Calculated properties

Task: estimate the DFT (r2SCAN) result for NaAlSi3O8 [No. 2].
Answer: volume 13 Å³ per atom
In experiments on it, the volume is 12.77 Å³/atom (diffraction).

Task: estimate the r2SCAN+rVV10 result for Ga2TeS2 [No. 109].
Answer: volume 25 Å³ per atom